formula & space group & system & method & remark & result & lab value \\
\hline
InAg7O4 & C2/m & - & GGA-PBEsol & - & volume 18 Å³ per atom & - \\
orthorhombic zirconium titanate (ZrTiO$_4$) & Pmn2$_1$, #31 & (001)-plane biaxial strain: -1.5% & HSEsol & - & calculated VBM–CBM gap 3.6 eV & unstrained ZrTiO4 (alloy, Pbcn): band gap 3.65 eV (diffuse reflectance at room temperature) \\
hexagonal lanthana & - & (10$\bar{1}$0)-plane biaxial strain: +0.75% & GGA-PBEsol & - & calculated smallest valence-to-conduction band gap at the same k-point 3.869 eV & La2O3 (C-form, Ia-3): optical gap 5.6 eV (film, onset of strong absorption, UV absorption edge) \\
orthorhombic TaNbMo$_2$P$_4$ & Amm2, #38 & - & MACE-MPA-0 (machine-learned potential) & - & enthalpy of formation -0.8 eV/atom & - \\
orthorhombic NbTi$_2$Si$_6$ & C222, #21 & - & GGA-PBE & - & largest Si–ligand distance in the first coordination shell 3.306 angstrom & - \\
TaSe2 & - & sheet & GGA-PBE & - & work function Φ 5.4 eV & - \\
orthorhombic BST50 (BaSrTi$_2$O$_6$) & Imm2, #44 & (001)-plane biaxial strain: -1.5% & rigid-ion Morse (force field) & doubtful & volume 12 Å³ per atom & - \\
LuGaO3 & P63/mmc & -2.4% biaxial strain in the (11-20) plane & HSE06@PBE & - & calculated VBM–CBM gap 4.3 eV & - \\
orthorhombic Ca$_2$ZrTiO$_6$ & Amm2, #38 & - & GGA-PBEsol & - & volume 13 Å³ per atom & - \\
rhombohedral Al$_3$Ti$_2$ & R$\bar{3}$m, #166 & - & EAM (force field) & - & elastic stiffness coefficient c$_{44}$ 16.98 GPa; isotropic Poisson ratio (VRH) 0.362; longitudinal wave velocity of the polycrystalline aggregate 5.347 km s⁻¹; polycrystalline transverse sound velocity 2.486 km s⁻¹; Debye characteristic temperature from elastic data 322.1 K & - \\
TiHf$_2$S$_6$ & - & 2D sheet & HSE & - & E$_{vac}$ − E$_{CBM}$ 5.3 eV & - \\
monoclinic manganese iodide (MnI$_2$) & C2/m, #12 & under uniaxial strain of +3.6% in the [010] direction, other dimensions fixed & rev-vdW-DF2 & doubtful & hole effective mass (harmonic mean over directions) 0.734 m_e & - \\
monoclinic Hf$_2$TiMoSi$_4$ & Pm, #6 & (001)-plane biaxial strain: +2%, cell clamped out of plane & GGA-PBE & - & DOS within ~0.2 eV of E$_F$ 0.609 states/eV per atom; strain energy 14.04 meV per atom; average in-plane normal stress (+ tensile, − compressive) 6.870 GPa & - \\
trigonal SrAlGeH & P3m1, #156 & - & HSE06@PBE & - & calculated smallest valence-to-conduction band gap at the same k-point 1.750 eV & - \\
cubic PbRuO$_3$ & Pm$\bar{3}$m, #221 & under 5 GPa pressure & GGA-PBE & - & lattice parameter a 3.946 angstrom; ρ 9.631 g cm⁻³; mean nearest-neighbour distance 2.136 angstrom; minimum first-shell distance around Ru 1.973 angstrom; largest Ru–ligand distance in the first coordination shell 1.973 angstrom; change in cell volume -2.858 % & - \\
Mg2SiO4 & Fd-3m & - & PBE+D4 & doubtful: it includes the strain energy of another functional's geometry & energy relative to the Pnma phase 79.22 meV per atom & - \\
orthorhombic W$_2$MoO$_9$ & Cmmm, #65 & - & revPBE & - & calculated VBM–CBM gap 0.3 eV & - \\
trigonal InGa$_2$As$_3$ & P3m1, #156 & (10$\bar{1}$0)-plane biaxial strain: -0.8% & PET-MAD-S 1.6+D3(BJ) (machine-learned potential) & - & strain energy 1.159 meV per atom; average in-plane normal stress (+ tensile, − compressive) -0.985 GPa & - \\
hexagonal V$_2$NbN$_3$ & P$\bar{6}$, #174 & (0001)-plane biaxial strain: +2.25% & r²SCAN & - & volume 10 Å³ per atom & - \\
W2Mo2BP & P21 & +0.5% uniaxial strain along [100] & optB86b-vdW & - & DOS within ~0.4 eV of E$_F$ 0.552 states/eV per atom & - \\
hexagonal VPbS$_2$ & P6$_3$/mmc, #194 & (11$\bar{2}$0)-plane biaxial strain: -3%, cell clamped out of plane & GGA-PBEsol & - & strain energy 26.20 meV per atom; average in-plane normal stress (+ tensile, − compressive) -7.639 GPa & - \\
molybdenum ditelluride (MoTe$_2$) & - & 2D sheet & MS2 & - & DOS within ~0.4 eV of E$_F$ 0.247 states/eV per atom & - \\
rhombohedral MoTi$_3$Ge$_4$ & R3, #146 & - & RPBE & - & DOS within ~0.2 eV of E$_F$ 0.764 states/eV per atom & - \\
orthorhombic FeCoNi$_2$B$_2$ & Fmm2, #42 & - & GGA-PBE & - & volume 9 Å³ per atom & - \\
Al4P3Bi & Amm2 & - & PET-OMAD-S (machine-learned potential) & - & volume 23 Å³ per atom & - \\
tetragonal Cu$_2$CaSnSe$_4$ & I$\bar{4}$2m, #121 & - & HSE & - & calculated VBM–CBM gap 1.4 eV & - \\
cubic Ba$_2$ZrTiO$_6$ & Fm$\bar{3}$m, #225 & - & GGA-PBE & - & calculated VBM–CBM gap 2.4 eV & Ba2ZrTiO6 (alloy, Pm-3m): band gap 3.3 eV (diffuse reflectance) \\
SnSi4 & R3m & +1.5% biaxial strain in the (0001) plane & GGA-PBEsol & - & strain perpendicular to the (0001) plane -0.676 % & - \\
WO3 & Pm-3m & - & AM05 & - & volume 14 Å³ per atom & WO3 (P21/c): volume 13.24 Å³/atom (diffraction) \\
Mg3Ti2O7 & Cmc21 & - & LAK & - & calculated smallest valence-to-conduction band gap at the same k-point 3.469 eV & - \\
rhombohedral NaBiTe$_2$ & R$\bar{3}$m, #166 & - & HSE & - & calculated smallest valence-to-conduction band gap at the same k-point 1.822 eV & - \\
cubic STO & - & under uniaxial strain of +2% in the [110] direction, other dimensions fixed & GGA-PBEsol & - & mean nearest-neighbour distance 2.117 angstrom; minimum first-shell distance around Ti 1.948 angstrom; largest Ti–ligand distance in the first coordination shell 1.967 angstrom & - \\